LuAl3Te6 (#163) by r2SCAN+rVV10 => V/N 40 Å³ per atom
InGa2F9 (#150) by DFT-r2SCAN => V/N 13 Å³ per atom
Pd5Pb (#164) by DFT-r2SCAN => V/N 16 Å³ per atom
MgZn3Te4 (#121) by r2SCAN+rVV10 => V/N 29 Å³ per atom
CaMg2Zr3N6 (#160) by DFT-r2SCAN => V/N 13 Å³ per atom
BaZn2(AsO4)2 (#148) by DFT-r2SCAN => V/N 13 Å³ per atom [measured: BaZn2(AsO4)2 (P21/c): volume = 15.90 Å³/atom (diffraction)]
BaZn3(NH2)3ClF4 (#1) by DFT-r2SCAN => V/N 14 Å³ per atom
Ni4ZnGa3 (#229) by DFT-r2SCAN => V/N 12 Å³ per atom
ZrAuZn (P63/mmc) by DFT-r2SCAN => V/N 18 Å³ per atom
Li2Ba3CaSi2N6 (Cc) by DFT-r2SCAN => V/N 16 Å³ per atom
Ba26MgO27 (#160) by r2SCAN0 => V/N 21 Å³ per atom
Tl6W2TeO18 (P321) by r2SCAN+rVV10 => V/N 13 Å³ per atom
KLiCu2Si4O12 (C2/m) by HSEsol => V/N 12 Å³ per atom
Cu3VO4 (copper(I) vanadate) (#121) by r2SCAN+U+rVV10 => V/N 11 Å³ per atom
Bi12AuTa3O28 (#1) by DFT-HSE06 => V/N 15 Å³ per atom
Gd15TiO24 (#148) by DFT-r2SCAN => V/N 15 Å³ per atom